Calculations on AuInCr4S8 (space group F-43m) (spins alternating (001) planes) with PBEsol yield a calculated Eg of 0.45 eV. Calculations on ScInN2 (space group No. 156) with GW (G₀W₀@PBE) yield a calculated Eg of 2.21 eV. With PBEsol, we obtain for calcium titanium trioxide (space group No. 221) (fixed CaSnO3 cell) a calculated Eg of 1.59 eV. In experiments on unstrained CaTiO3 (Pnma), the band gap is 3.5 eV (powder). With HSE06@PBE, we obtain for thallium monochloride (space group No. 225) (+2.25% [001] uniaxial strain) a calculated Eg of 3.33 eV. Measurements on unstrained TlCl (CsCl structure, Pm-3m) find a band gap of 3.25 eV (4.2 K, indirect, X6+ to R6-). Calculations on Sn3S2Se (space group No. 164) (fixed Pb3S2Se cell) with HSE06 (remark: doubtful: the step to a band edge, which was taken from another method's bands, may not hold here) yield a calculated Eg of 0.00 eV. Calculations on Ca2TiMnO6 (space group P4/mmm) (on the lattice of Sr2TiMnO6) with PBE yield a calculated Eg of 0.00 eV. With r2SCAN, we obtain for Ta2Mo2CN3 (space group No. 123) (at 8 GPa) a calculated Eg of 0.00 eV. Calculations on LuAgV4O12 (space group No. 2) (biaxial ε∥ = +0.5%, (001) plane) with r2SCAN+D3(BJ) yield a calculated Eg of 1.62 eV. Calculations on PbGe2Te3 (space group No. 164) (biaxial ε∥ = +0.5%, (0001) plane) with WC yield a calculated Eg of 0.58 eV. Calculations on Ba2ZrTiO6 (space group No. 123) (uniaxially strained by +3% along [110], zero transverse strain) with PBEsol yield a calculated Eg of 2.10 eV. Measurements on unstrained Ba2ZrTiO6 (alloy, Pm-3m) find a band gap of 3.3 eV (diffuse reflectance). Calculations on BaSrHf2O6 (space group No. 123) (fixed BaSrTi2O6 cell) with HSEsol yield a calculated Eg of 5.37 eV. Calculations on CrSeTe (space group No. 156) (+0.75% shear deformation between [0001] and [11-20]) with rev-vdW-DF2 yield a calculated Eg of 0.00 eV. With WC, we obtain for ZrGe2N4 (space group No. 160) a calculated Eg of 0.85 eV. Calculations on Ge2STe (space group No. 6) with PBE yield a calculated Eg of 0.38 eV. With HSEsol, we obtain for Ba3Ti2PbO9 (space group No. 38) a calculated Eg of 2.35 eV. With PBE, we obtain for Cs2AgAlBr6 (space group No. 225) a calculated Eg of 1.18 eV.